Computed values

Formula & Space group & Functional & V/N [Å3/atom] & measured \\
\hline
Ni7Cu2 & P-31m, no. 162 & SevenNet-l3i5 (machine-learned potential) & 11.0 & - \\
Sn3Ge2Si7 & Cm, no. 8 & GFN1-xTB (tight binding) & 24.2 & - \\
Ga3Al2N2P3 & Cm, no. 8 & PBEsol & 16.0 & - \\
Ba4Pt4In2SnPbGe8 & I4mm, no. 107 & HSEsol & 22.8 & - \\
Ba2Sr4N3H3 & C2/m, no. 12 & r2SCAN & 20.7 & - \\
Ti4Mn4Co4SnGe3 & P-43m, no. 215 & PBEsol & 12.2 & - \\
Sc2Ge2O7 & Fd-3m & rigid-ion Morse (force field) & 10.4 & - \\
SnAsTe3 & P21/m & r2SCAN & 32.4 & - \\
MgCuAgGeO4 & I-4, no. 82 & SevenNet-0 (machine-learned potential) & 13.2 & - \\
TlIn2WO3F3 & R3 & PET-OMat-S (machine-learned potential) & 19.0 & - \\
MoWNi4Si6 & Pm, no. 6 & BLYP & 13.8 & - \\
Mg2GeO4 & Pnma, no. 62 & rigid-ion Morse (force field) & 11.2 & Mg2GeO4 (Fd-3m): volume 10.01 Å³/atom (diffraction) \\
CaMgGe & Pnma, no. 62 & r2SCAN & 23.1 & - \\
ZnCP2 & I-42d, no. 122 & PBEsol & 23.6 & - \\
Al2SSe2 & Cm, no. 8 & r2SCAN & 24.3 & - \\
Ru2CoCuAl2 & P4/mmm, no. 123 & MACE-MPA-0 (machine-learned potential) & 12.8 & - \\
Zr3Ir2AuAl3 & P-62m & PET-MAD-S 1.6 (machine-learned potential) & 17.7 & - \\
Ga2S5 & I4/m, no. 87 & r2SCAN & 21.2 & - \\
Y2In2SeS5 & Cm, no. 8 & HSE06+D3 & 26.1 & - \\
NaLiTiCrSe4 & P2/m & r2SCAN & 20.0 & - \\
MgCd3STe3 & P3m1 & PET-MAD-S 1.6 (machine-learned potential) & 32.0 & - \\
PbSn3SeS3 & Cm, no. 8 & rev-vdW-DF2 & 25.4 & - \\
Mn2Fe2Pt4Ni5 & Cm, no. 8 & PBEsol & 12.5 & - \\
UPdSn & P6_3/mmc, no. 194 & PBEsol & 19.8 & - \\